With RPBE, we obtain for Fe4WTeO12 (Cmmm, orthorhombic) (remark: doubtful: it includes the strain energy of another functional's geometry) a formation enthalpy of -1.1 eV per atom.

With r2SCAN, we obtain for Sn2Si5Ge7 (Imm2) (Imm2 order with 29% unlike pairs) a formation enthalpy of 0.1 eV per atom.

Calculations on VO2 (P21/c, monoclinic) with PBE (remark: doubtful: it includes the strain energy of another functional's geometry) yield a formation enthalpy of -2.2 eV per atom. When it is measured, the formation enthalpy is -344 kcal/mol for V2O4, or -2.49 eV/atom (298 K).

With PET-OMat-S+D3(BJ) (machine-learned potential), we obtain for IrSbTe (Pca21, orthorhombic) a formation enthalpy of -0.5 eV per atom.

Calculations on Rb2LiRhBr6 (P-3m1, trigonal) with PET-MAD-S 1.6 (machine-learned potential) yield a formation enthalpy of -1.5 eV per atom.

With PBE, we obtain for ZnFe2HfO6 (R3, rhombohedral) a formation enthalpy of -1.9 eV per atom.

Calculations on CaCdSn2 (P4/mmm) with PET-OMat-S (machine-learned potential) yield a formation enthalpy of -0.4 eV per atom.

Calculations on monoclinic K2SnBr6 with PBE yield a formation enthalpy of -1.3 eV per atom. Experimentally, K2SnBr6 (P21/c) has a formation enthalpy of -1214 kJ/mol (at 298 K, by solution calorimetry).

With PBEsol, we obtain for Mg6WTeO12 (R-3, rhombohedral) a formation enthalpy of -2.4 eV per atom.

With r2SCAN, we obtain for LiFeMnO4 (Imma, orthorhombic) (remark: doubtful: it includes the strain energy of another functional's geometry) a formation enthalpy of -2.0 eV per atom.

Calculations on Na2ZnS2 (Ibam) with MACE-MPA-0 (machine-learned potential) yield a formation enthalpy of -1.0 eV per atom.

Calculations on InGa2AlO6 (Cm, monoclinic) with LDA (remark: doubtful: it includes the strain energy of another functional's geometry) yield a formation enthalpy of -2.3 eV per atom.

With r2SCAN, we obtain for HfVO4 (P21/c, monoclinic) (remark: doubtful: it includes the strain energy of another functional's geometry) a formation enthalpy of -3.1 eV per atom.

With PBEsol, we obtain for Ti3GeO8 (Cmmm, orthorhombic) a formation enthalpy of -2.8 eV per atom.

Calculations on Mg2CdZnTe4 (Cm, monoclinic) with PET-OMAD-S (machine-learned potential) yield a formation enthalpy of -0.6 eV per atom.

With MACE-MPA-0 (machine-learned potential), we obtain for La4O3Te3 (P2/m) a formation enthalpy of -2.3 eV per atom.

With PBE, we obtain for NiNbSi2 (Pmmm, orthorhombic) (remark: doubtful: it includes the strain energy of another functional's geometry) a formation enthalpy of -0.3 eV per atom.

With PBEsol, we obtain for InGaAlAs3 (P3m1, trigonal) a formation enthalpy of -0.3 eV per atom.

With rev-vdW-DF2, we obtain for ordered Ta0.5Nb0.5Te2 (P-6m2, hexagonal) a formation enthalpy of -0.4 eV per atom.

Calculations on CsZrCl3 (P63/mmc, hexagonal) with PET-OMat-S (machine-learned potential) yield a formation enthalpy of -1.9 eV per atom.

Calculations on TiMo (R-3m) with WC yield a formation enthalpy of 0.2 eV per atom.

With PBE+D3, we obtain for Mg3PAs (Pmm2) a formation enthalpy of -0.6 eV per atom.

Calculations on Sr2TiTaO6 (P4/mmm, tetragonal) with LAK (remark: doubtful: it includes the strain energy of another functional's geometry) yield a formation enthalpy of -3.4 eV per atom.

With PBEsol, we obtain for InAu2N (P4/mmm) a formation enthalpy of 0.7 eV per atom.